{"compound": "InGaN2", "space_group": "Cm", "method": "PBEsol", "length of lattice vector a [Å]": 12.33, "unit-cell edge length b [Å]": 3.347, "c lattice constant [Å]": 5.840, "ρ [g/cm3]": 6.623, "average nearest-neighbour interatomic distance [Å]": 1.999, "lattice angle β of the conventional cell [°]": 117.8}
{"compound": "tetragonal Sc2S2Se", "space_group": "I-4m2, no. 119", "system": "3 GPa", "method": "LDA", "length of lattice vector a [Å]": 3.715, "c lattice constant [Å]": 15.90, "ρ [g/cm3]": 3.525, "average nearest-neighbour interatomic distance [Å]": 2.449, "shortest bond length from Se to its first coordination sphere [Å]": 2.627, "maximum distance from Se to its first-shell neighbors [Å]": 2.627}
{"compound": "cinnabar HgTe", "space_group": "P3121", "system": "at 4 GPa", "experimental value": "HgTe (zincblende, F-43m) at ambient pressure: density 8.12 g/cm³ (300 K)", "method": "PBEsol", "length of lattice vector a [Å]": 4.327, "c lattice constant [Å]": 9.970, "ρ [g/cm3]": 10.11, "average nearest-neighbour interatomic distance [Å]": 2.739, "shortest bond length from Hg to its first coordination sphere [Å]": 2.739, "maximum distance from Hg to its first-shell neighbors [Å]": 2.991}
{"compound": "tetragonal Ca2CuO2Cl2", "space_group": "I4/mmm, no. 139", "system": "+2.4% isotropic strain within the (001) plane", "experimental value": "unstrained Ca2CuO2Cl2 (I4/mmm): a = 3.868, c = 15.032 Å (single crystal, 293 K, single-crystal X-ray diffraction)", "method": "PBEsol", "length of lattice vector a [Å]": 3.921, "c lattice constant [Å]": 14.52, "ρ [g/cm3]": 3.668, "average nearest-neighbour interatomic distance [Å]": 2.320, "shortest bond length from O to its first coordination sphere [Å]": 1.961, "maximum distance from O to its first-shell neighbors [Å]": 1.961}
{"compound": "alpha-Al2O3", "space_group": "R-3c", "system": "at 6 GPa", "experimental value": "Al2O3 (R-3c) at ambient pressure: density 3.9 g/cm³ (Dupont fibre); Al2O3 (sapphire, R-3c) at ambient pressure: a = 4.763 Å", "method": "PBEsol", "length of lattice vector a [Å]": 4.739, "c lattice constant [Å]": 12.91, "ρ [g/cm3]": 4.047, "average nearest-neighbour interatomic distance [Å]": 1.847, "shortest bond length from O to its first coordination sphere [Å]": 1.847, "maximum distance from O to its first-shell neighbors [Å]": 1.959}
{"compound": "rhombohedral ordered InP0.8Sb0.2", "space_group": "R3m, no. 160", "system": "-3% isotropic strain within the (0001) plane", "method": "PBEsol", "length of lattice vector a [Å]": 4.114, "c lattice constant [Å]": 53.30, "ρ [g/cm3]": 5.226, "average nearest-neighbour interatomic distance [Å]": 2.546, "shortest bond length from P to its first coordination sphere [Å]": 2.517, "maximum distance from P to its first-shell neighbors [Å]": 2.551}
{"compound": "CdCl2-type NiCl2", "system": "+1% isotropic strain within the (0001) plane", "experimental value": "unstrained NiCl2 (R-3m): a = 3.478, c = 17.41 Å; unstrained NiCl2 (hexagonal, R-3m): density 3.55 g/cm³ (298 K)", "method": "r2SCAN+rVV10", "length of lattice vector a [Å]": 3.479, "c lattice constant [Å]": 16.99, "ρ [g/cm3]": 3.626, "average nearest-neighbour interatomic distance [Å]": 2.396, "shortest bond length from Ni to its first coordination sphere [Å]": 2.396, "maximum distance from Ni to its first-shell neighbors [Å]": 2.396}
{"compound": "trigonal MgCdZn2S4", "space_group": "P3m1, no. 156", "system": "-1% isotropic strain within the (0001) plane", "method": "r2SCAN", "length of lattice vector a [Å]": 3.897, "c lattice constant [Å]": 13.06, "ρ [g/cm3]": 3.827, "average nearest-neighbour interatomic distance [Å]": 2.368, "shortest bond length from Zn to its first coordination sphere [Å]": 2.323, "maximum distance from Zn to its first-shell neighbors [Å]": 2.372}
{"compound": "rhombohedral Hf3V2N5", "space_group": "R-3m, no. 166", "system": "+1% isotropic strain within the (0001) plane", "method": "PBEsol", "length of lattice vector a [Å]": 3.130, "c lattice constant [Å]": 36.56, "ρ [g/cm3]": 11.36, "average nearest-neighbour interatomic distance [Å]": 2.160, "shortest bond length from N to its first coordination sphere [Å]": 2.119, "maximum distance from N to its first-shell neighbors [Å]": 2.254}
{"compound": "tetragonal Ti6InAlC2", "space_group": "P4/mmm, no. 123", "method": "PBEsol", "length of lattice vector a [Å]": 4.170, "c lattice constant [Å]": 8.332, "ρ [g/cm3]": 5.193, "average nearest-neighbour interatomic distance [Å]": 2.250, "shortest bond length from C to its first coordination sphere [Å]": 2.076, "maximum distance from C to its first-shell neighbors [Å]": 2.090}
{"compound": "orthorhombic Ho3Cr3B7P", "space_group": "Pmm2, no. 25", "method": "PBE", "length of lattice vector a [Å]": 3.105, "unit-cell edge length b [Å]": 3.226, "c lattice constant [Å]": 16.51}
{"compound": "cubic MgCr4O8", "space_group": "F-43m, no. 216", "method": "PBE", "length of lattice vector a [Å]": 8.338, "ρ [g/cm3]": 4.128, "average nearest-neighbour interatomic distance [Å]": 1.949, "shortest bond length from O to its first coordination sphere [Å]": 1.930, "maximum distance from O to its first-shell neighbors [Å]": 2.005}
{"compound": "monoclinic HfGe2Si3N8", "space_group": "Pm, no. 6", "system": "-0.8% isotropic strain within the (100) plane", "method": "PBEsol", "length of lattice vector a [Å]": 7.840, "unit-cell edge length b [Å]": 3.021, "c lattice constant [Å]": 7.772, "ρ [g/cm3]": 5.207, "average nearest-neighbour interatomic distance [Å]": 1.775, "shortest bond length from Hf to its first coordination sphere [Å]": 1.951}
{"compound": "monoclinic AuFeHf2F11", "space_group": "C2/m, no. 12", "method": "PBE+U", "length of lattice vector a [Å]": 9.465, "unit-cell edge length b [Å]": 7.001, "c lattice constant [Å]": 7.813, "lattice angle β of the conventional cell [°]": 116.0}
{"compound": "trigonal CoZn4O5", "space_group": "P3m1, no. 156", "method": "PBEsol", "length of lattice vector a [Å]": 3.211, "c lattice constant [Å]": 25.67, "ρ [g/cm3]": 5.804, "average nearest-neighbour interatomic distance [Å]": 1.942}
{"compound": "rhombohedral KLiTa2O6", "space_group": "R3, no. 146", "system": "uniaxial [0001] strain of +1%", "method": "PBEsol", "length of lattice vector a [Å]": 5.531, "c lattice constant [Å]": 14.03, "ρ [g/cm3]": 6.753, "average nearest-neighbour interatomic distance [Å]": 2.016, "shortest bond length from Ta to its first coordination sphere [Å]": 1.916, "maximum distance from Ta to its first-shell neighbors [Å]": 2.082}
{"compound": "rhombohedral Tl8C4Te2SeS", "space_group": "R3m, no. 160", "system": "-2% isotropic strain within the (11-20) plane", "method": "PBEsol", "length of lattice vector a [Å]": 3.978, "c lattice constant [Å]": 83.88, "ρ [g/cm3]": 8.722, "average nearest-neighbour interatomic distance [Å]": 2.386, "shortest bond length from S to its first coordination sphere [Å]": 2.621, "maximum distance from S to its first-shell neighbors [Å]": 2.754}
{"compound": "monoclinic Cs2NaMnF6", "space_group": "C2/m, no. 12", "method": "PBE+U", "length of lattice vector a [Å]": 11.21, "unit-cell edge length b [Å]": 6.287, "c lattice constant [Å]": 10.98, "lattice angle β of the conventional cell [°]": 109.2}
{"compound": "ordered W0.5Mo0.5S2", "system": "2D form, +6% in-plane uniaxial strain perpendicular to the shortest lattice vector", "method": "PBEsol", "length of lattice vector a [Å]": 3.108, "unit-cell edge length b [Å]": 5.772, "average nearest-neighbour interatomic distance [Å]": 2.395, "geometric thickness (center to center of the outermost atoms) [Å]": 3.071, "shortest bond length from S to its first coordination sphere [Å]": 2.393, "maximum distance from S to its first-shell neighbors [Å]": 2.455}
{"compound": "orthorhombic AgCdInSb2", "space_group": "Cmc21, no. 36", "system": "+1% isotropic strain within the (001) plane", "method": "PBE", "length of lattice vector a [Å]": 4.347, "unit-cell edge length b [Å]": 17.43, "c lattice constant [Å]": 7.019, "ρ [g/cm3]": 7.228, "average nearest-neighbour interatomic distance [Å]": 2.945, "shortest bond length from In to its first coordination sphere [Å]": 2.993}
{"compound": "monoclinic HfVO4", "space_group": "P21, no. 4", "system": "magnetic ordering: ferromagnetic", "method": "PBE", "length of lattice vector a [Å]": 4.943, "unit-cell edge length b [Å]": 5.047, "c lattice constant [Å]": 5.113, "ρ [g/cm3]": 7.750, "average nearest-neighbour interatomic distance [Å]": 1.985, "lattice angle β of the conventional cell [°]": 99.64}
{"compound": "orthorhombic RhAgSi2", "space_group": "Pmn21, no. 31", "system": "6 GPa", "method": "PBEsol", "length of lattice vector a [Å]": 3.345, "unit-cell edge length b [Å]": 5.571, "c lattice constant [Å]": 6.155, "ρ [g/cm3]": 7.729, "average nearest-neighbour interatomic distance [Å]": 2.402, "⟨d⟩ from the Rh site to its 9 NNs [Å]": 2.599}
{"compound": "InGaNBi", "space_group": "P3m1", "method": "rev-vdW-DF2", "length of lattice vector a [Å]": 3.458, "c lattice constant [Å]": 8.974, "ρ [g/cm3]": 7.281, "average nearest-neighbour interatomic distance [Å]": 2.248, "shortest bond length from Ga to its first coordination sphere [Å]": 1.928, "maximum distance from Ga to its first-shell neighbors [Å]": 1.928}
{"compound": "PtIrGe2", "space_group": "Pmc21", "system": "-1.6% biaxial strain in the (001) plane", "method": "PBEsol", "length of lattice vector a [Å]": 3.616, "unit-cell edge length b [Å]": 6.081, "c lattice constant [Å]": 5.618, "ρ [g/cm3]": 14.32, "average nearest-neighbour interatomic distance [Å]": 2.461, "shortest bond length from Ir to its first coordination sphere [Å]": 2.456}
{"compound": "CdZrN2", "space_group": "R-3m", "method": "PBE", "length of lattice vector a [Å]": 3.339, "c lattice constant [Å]": 16.34, "ρ [g/cm3]": 7.314, "average nearest-neighbour interatomic distance [Å]": 2.304}
{"compound": "orthorhombic MnNiCl4", "space_group": "Cmmm, no. 65", "method": "PBE", "length of lattice vector a [Å]": 8.237, "unit-cell edge length b [Å]": 8.340, "c lattice constant [Å]": 3.621, "ρ [g/cm3]": 3.410, "average nearest-neighbour interatomic distance [Å]": 2.436, "shortest bond length from Mn to its first coordination sphere [Å]": 2.474}
{"compound": "orthorhombic FePI", "space_group": "Pmn21, no. 31", "system": "uniaxial [010] strain of +2%", "method": "PBEsol", "length of lattice vector a [Å]": 3.517, "c lattice constant [Å]": 5.847, "ρ [g/cm3]": 6.628, "average nearest-neighbour interatomic distance [Å]": 2.355, "avg. transverse strain εT [%]": -0.467}
{"compound": "monoclinic TiSiO4", "space_group": "P2, no. 3", "method": "PBE", "length of lattice vector a [Å]": 5.923, "unit-cell edge length b [Å]": 5.411, "c lattice constant [Å]": 9.381, "ρ [g/cm3]": 2.319, "average nearest-neighbour interatomic distance [Å]": 1.683, "lattice angle β of the conventional cell [°]": 90.11}
{"compound": "rutile-type ZrO2", "space_group": "P42/mnm", "system": "+1.2% biaxial strain in the (001) plane", "experimental value": "unstrained ZrO2 (phase not stated): density 5.7 g/cm³ (298 K)", "method": "PBEsol", "length of lattice vector a [Å]": 4.912, "c lattice constant [Å]": 3.219, "ρ [g/cm3]": 5.269, "average nearest-neighbour interatomic distance [Å]": 2.101, "shortest bond length from O to its first coordination sphere [Å]": 2.101, "maximum distance from O to its first-shell neighbors [Å]": 2.122}
{"compound": "HfSe2", "system": "2D form", "method": "PBE", "length of lattice vector a [Å]": 3.773, "average nearest-neighbour interatomic distance [Å]": 2.689, "geometric thickness (center to center of the outermost atoms) [Å]": 3.152}
{"compound": "orthorhombic PbWO5", "space_group": "Pmm2, no. 25", "system": "8 GPa", "method": "r2SCAN", "length of lattice vector a [Å]": 3.789, "unit-cell edge length b [Å]": 13.52, "c lattice constant [Å]": 3.831, "ρ [g/cm3]": 7.971, "average nearest-neighbour interatomic distance [Å]": 1.900, "⟨d⟩ from the Pb site to its 5 NNs [Å]": 2.097}
{"compound": "alpha-Si3N4", "space_group": "P31c, no. 159", "experimental value": "a = 7.748, c = 5.617 Å (α, polycrystal, X-ray diffraction), density 3.186 g/cm³ (α, single crystal, X-ray density, X-ray diffraction)", "method": "PBE", "length of lattice vector a [Å]": 7.809, "c lattice constant [Å]": 5.660, "ρ [g/cm3]": 3.117, "average nearest-neighbour interatomic distance [Å]": 1.739, "shortest bond length from Si to its first coordination sphere [Å]": 1.733, "maximum distance from Si to its first-shell neighbors [Å]": 1.761}